Simulation summary

Q: What does PBEsol give for Sr2CoPO6 [Fm-3m, No. 225]?
A: The unit cell dimension a is 7.478 Å, the mass density is 5.737 g/cm3 and the nearest-neighbor distance averaged over all atoms is 1.939 Å.

Task: estimate the r2SCAN+D3(BJ) result for antimony telluride (Sb2Te3) [P21/m, No. 11] (remark: doubtful: two programs disagree under rev-vdW-DF2).
Answer: unit cell dimension a 8.788 Å

Q: What does r2SCAN give for Au2CuSn4 [C2/m] (at 2 GPa)?
A: The unit cell dimension a is 12.68 Å, the lattice constant b is 4.149 Å, the lattice parameter c is 7.020 Å, the mass density is 10.07 g/cm3, the nearest-neighbor distance averaged over all atoms is 2.677 Å and the shortest Sn–X distance (X in the first shell) is 2.686 Å.

Q: What does r2SCAN+D3(BJ) give for NbW3S4Se4 [P-6m2, No. 187] ((0001) plane strained biaxially by -2%)?
A: The unit cell dimension a is 3.202 Å, the lattice parameter c is 25.49 Å, the mass density is 7.986 g/cm3, the nearest-neighbor distance averaged over all atoms is 2.461 Å, the shortest Nb–X distance (X in the first shell) is 2.549 Å and the maximum distance from Nb to its first-shell neighbors is 2.549 Å.

Q: What does r2SCAN give for TaMo3 [Immm, No. 71] (under uniaxial strain of +2% in the [001] direction)?
A: The unit cell dimension a is 3.178 Å, the lattice constant b is 4.467 Å, the lattice parameter c is 9.198 Å, the mass density is 11.92 g/cm3, the nearest-neighbor distance averaged over all atoms is 2.741 Å and the shortest Ta–X distance (X in the first shell) is 2.741 Å.

Task: estimate the r2SCAN result for Sc4AgCu2Zn [R-3m].
Answer: unit cell dimension a 4.675 Å, lattice parameter c 22.95 Å, mass density 5.505 g/cm3 and nearest-neighbor distance averaged over all atoms 2.819 Å

Q: What does r2SCAN give for AuAg [I41/amd, No. 141] (initial space group I41/amd)?
A: The unit cell dimension a is 4.139 Å, the lattice parameter c is 8.129 Å, the mass density is 14.54 g/cm3, the nearest-neighbor distance averaged over all atoms is 2.900 Å and the shortest interatomic distance involving Au is 2.900 Å.

Task: estimate the r2SCAN result for ZrGaAl2 [P4/mmm, No. 123].
Answer: unit cell dimension a 4.075 Å, lattice parameter c 4.081 Å, mass density 5.266 g/cm3 and nearest-neighbor distance averaged over all atoms 2.881 Å

Q: What does r2SCAN+D3(BJ) give for Ga2AlN2Sb [P63mc, No. 186] (at p = 0.5 GPa)?
A: The unit cell dimension a is 3.140 Å, the lattice parameter c is 22.47 Å, the mass density is 5.474 g/cm3, the nearest-neighbor distance averaged over all atoms is 2.044 Å, the shortest Ga–X distance (X in the first shell) is 1.932 Å and the maximum distance from Ga to its first-shell neighbors is 1.943 Å.

Q: What does PBEsol give for MnNi2As [P4/mmm, No. 123] ((001) plane strained biaxially by -0.8%)?
A: The unit cell dimension a is 3.542 Å, the lattice parameter c is 3.665 Å, the mass density is 8.927 g/cm3, the nearest-neighbor distance averaged over all atoms is 2.505 Å, the shortest Ni–X distance (X in the first shell) is 2.505 Å and the maximum distance from Ni to its first-shell neighbors is 2.549 Å.

Task: estimate the r2SCAN+D3(BJ) result for Zr3S3Se2Te [Cm] (-1.5% biaxial strain in the (001) plane).
Answer: unit cell dimension a 19.20 Å, lattice constant b 3.704 Å, lattice parameter c 6.293 Å, mass density 4.869 g/cm3, nearest-neighbor distance averaged over all atoms 2.605 Å and shortest Se–X distance (X in the first shell) 2.652 Å

Q: What does r2SCAN give for V2NiAl2B2 [Cmmm]?
A: The unit cell dimension a is 2.958 Å, the lattice constant b is 16.66 Å, the lattice parameter c is 3.015 Å, the mass density is 5.279 g/cm3, the nearest-neighbor distance averaged over all atoms is 2.159 Å and the shortest V–X distance (X in the first shell) is 2.221 Å.

Q: What does HSE06+D3 give for C6Al2Cl10N2S4 [P-1, No. 2]?
A: The unit cell dimension a is 7.243 Å, the lattice constant b is 7.336 Å, the lattice parameter c is 11.34 Å, the mass density is 1.911 g/cm3, the nearest-neighbor distance averaged over all atoms is 1.758 Å and the shortest S–X distance (X in the first shell) is 1.544 Å.
In experiments on it, a = 7.202, b = 7.229, c = 11.284 Å (293 K, X-ray diffraction, on the paper's own axes).

Task: estimate the HSE06+D3 result for C16H4Cl4N4 [P-1].
Answer: unit cell dimension a 5.843 Å, lattice constant b 6.147 Å, lattice parameter c 10.71 Å, mass density 1.774 g/cm3, nearest-neighbor distance averaged over all atoms 1.314 Å and shortest Cl–X distance (X in the first shell) 1.705 Å

Task: estimate the r2SCAN result for V2CrSi6 [C222, No. 21].
Answer: unit cell dimension a 4.474 Å, lattice constant b 7.791 Å, lattice parameter c 6.301 Å, mass density 4.875 g/cm3 and nearest-neighbor distance averaged over all atoms 2.456 Å

Task: estimate the r2SCAN result for Ta7Cr6 [R-3m, No. 166].
Answer: unit cell dimension a 4.927 Å, lattice parameter c 28.04 Å, mass density 13.34 g/cm3 and nearest-neighbor distance averaged over all atoms 2.590 Å

Q: What does r2SCAN give for YSc2AlN4 [C2/m, No. 12] ((010) plane strained biaxially by +1%)?
A: The unit cell dimension a is 10.69 Å, the lattice constant b is 3.173 Å, the lattice parameter c is 5.632 Å, the mass density is 4.618 g/cm3, the nearest-neighbor distance averaged over all atoms is 2.201 Å and the shortest Sc–X distance (X in the first shell) is 2.188 Å.

Task: estimate the r2SCAN result for La8Pt2Se2TeS3 [C2/m, No. 12] ((100) plane strained biaxially by -1.5%).
Answer: unit cell dimension a 15.00 Å, lattice constant b 8.343 Å, lattice parameter c 8.509 Å, mass density 7.097 g/cm3, nearest-neighbor distance averaged over all atoms 2.929 Å and shortest Se–X distance (X in the first shell) 2.980 Å

Task: estimate the PBEsol result for K3AsP2 [C2/c, No. 15] (under uniaxial strain of -0.8% in the [100] direction).
Answer: unit cell dimension a 9.568 Å, lattice constant b 9.656 Å, lattice parameter c 9.012 Å, mass density 2.182 g/cm3, nearest-neighbor distance averaged over all atoms 2.741 Å and shortest K–X distance (X in the first shell) 3.256 Å

Task: estimate the HSE06 result for monoclinic Cu2SiS3 [Cc] (at 5 GPa).
Answer: unit cell dimension a 6.229 Å, lattice constant b 11.03 Å, lattice parameter c 6.187 Å, mass density 4.126 g/cm3, nearest-neighbor distance averaged over all atoms 2.150 Å and shortest S–X distance (X in the first shell) 2.070 Å
Measurements on Cu2SiS3 (low-temperature form, Cc) find a = 5.29, c = 10.156 Å (298 K, on the paper's own axes). Measurements on Cu2SiS3 (low-temperature, Cc) at ambient pressure find a density of 3.63 g/cm³.

Q: What does r2SCAN give for Mn3Fe2Co2 [Fmmm, No. 69] (under uniaxial strain of +2.4% in the [001] direction)?
A: The unit cell dimension a is 2.939 Å, the lattice constant b is 4.195 Å, the lattice parameter c is 29.41 Å, the mass density is 7.225 g/cm3, the nearest-neighbor distance averaged over all atoms is 2.480 Å and the shortest Co–X distance (X in the first shell) is 2.434 Å.

Task: estimate the r2SCAN result for stannite-type copper zinc germanium selenide (under uniaxial strain of +1% in the [110] direction).
Answer: unit cell dimension a 5.607 Å, lattice parameter c 11.12 Å, mass density 5.519 g/cm3, nearest-neighbor distance averaged over all atoms 2.407 Å, shortest Ge–X distance (X in the first shell) 2.413 Å and maximum distance from Ge to its first-shell neighbors 2.418 Å
As measured, unstrained Cu2ZnGeSe4 (stannite, I-42m) has a = 5.61, c = 11.047 Å (300 K) and a density of 5.48 g/cm³ (pycnometry).

Q: What does PBEsol give for Ti6Cr7 [R-3m]?
A: The unit cell dimension a is 4.764 Å, the lattice parameter c is 26.78 Å, the mass density is 6.161 g/cm3 and the nearest-neighbor distance averaged over all atoms is 2.494 Å.

Q: What does HSE06 give for NaTaO3 [Pnma] (at 3 GPa)?
A: The unit cell dimension a is 5.114 Å, the lattice constant b is 10.39 Å, the lattice parameter c is 4.693 Å, the mass density is 6.712 g/cm3, the nearest-neighbor distance averaged over all atoms is 1.988 Å and the average of the 4 shortest interatomic distances from the Na site is 2.202 Å.
When NaTaO3 (Pnma) at ambient pressure is measured, the density is 7.127 g/cm³ (single crystal). When NaTaO3 (perovskite, slightly distorted cubic, Pnma) is measured, a = 3.88 Å (298 K, pseudocubic cell, on the paper's own axes).

Task: estimate the r2SCAN result for MoAsP [Pca21, No. 29] ((001) plane strained biaxially by -1%).
Answer: unit cell dimension a 11.35 Å, lattice constant b 6.416 Å, lattice parameter c 5.180 Å, mass density 7.110 g/cm3, nearest-neighbor distance averaged over all atoms 2.341 Å and shortest P–X distance (X in the first shell) 2.190 Å

Task: estimate the r2SCAN result for La2CuSn6 [Amm2, No. 38] ((001) plane strained biaxially by +1%).
Answer: unit cell dimension a 4.596 Å, lattice constant b 4.540 Å, lattice parameter c 23.69 Å, mass density 7.080 g/cm3, nearest-neighbor distance averaged over all atoms 2.855 Å and shortest Cu–X distance (X in the first shell) 2.516 Å

Task: estimate the PBEsol result for scheelite-type NaO4I [I41/a, No. 88] ((001) plane strained biaxially by -1%).
Answer: unit cell dimension a 5.287 Å, lattice parameter c 11.82 Å, mass density 4.302 g/cm3, nearest-neighbor distance averaged over all atoms 1.907 Å, shortest Na–X distance (X in the first shell) 2.481 Å and maximum distance from Na to its first-shell neighbors 2.558 Å
In the lab, unstrained NaO4I (scheelite type, I41/a) shows a density of 4.174 g/cm³ (single crystal, X-ray density, X-ray diffraction). In the lab, unstrained NaO4I (tetragonal, I41/a) shows a = 5.331, c = 11.954 Å.

Task: estimate the r2SCAN result for MgYRh2Ge2 [P-3m1].
Answer: unit cell dimension a 4.249 Å, lattice parameter c 6.692 Å, mass density 7.369 g/cm3 and nearest-neighbor distance averaged over all atoms 2.629 Å

Task: estimate the r2SCAN result for NbIr [P4/mmm] (+2% uniaxial strain along [001]).
Answer: unit cell dimension a 2.842 Å, lattice parameter c 3.953 Å, mass density 14.83 g/cm3, nearest-neighbor distance averaged over all atoms 2.819 Å, shortest Nb–X distance (X in the first shell) 2.819 Å and maximum distance from Nb to its first-shell neighbors 2.842 Å
Measurements on unstrained NbIr (L1_0, P4/mmm) find a density of 15.2 g/cm³. Measurements on unstrained NbIr (P4/mmm) find a = 2.85, c = 3.861 Å (diffraction).

Task: estimate the r2SCAN result for W2Pd2AgAu [Imma, No. 74] (at p = 4 GPa).
Answer: unit cell dimension a 3.902 Å, lattice constant b 3.904 Å, lattice parameter c 24.68 Å, mass density 15.64 g/cm3, nearest-neighbor distance averaged over all atoms 2.730 Å and shortest Au–X distance (X in the first shell) 2.760 Å

Q: What does r2SCAN give for NbW2Mo4 [C2/m] (at 8 GPa)?
A: The unit cell dimension a is 18.10 Å, the lattice constant b is 4.453 Å, the lattice parameter c is 2.726 Å, the mass density is 12.83 g/cm3, the nearest-neighbor distance averaged over all atoms is 2.703 Å and the shortest Mo–X distance (X in the first shell) is 2.689 Å.

Q: What does r2SCAN give for LaCuO3 [R-3c, No. 167] (under uniaxial strain of -1% in the [11-20] direction)?
A: The unit cell dimension a is 5.496 Å, the lattice parameter c is 13.21 Å, the mass density is 7.271 g/cm3, the nearest-neighbor distance averaged over all atoms is 2.048 Å, the shortest La–X distance (X in the first shell) is 2.468 Å and the maximum distance from La to its first-shell neighbors is 2.786 Å.
In the lab, unstrained LaCuO3 (trigonal, R-3c) shows a = 5.499, c = 13.217 Å.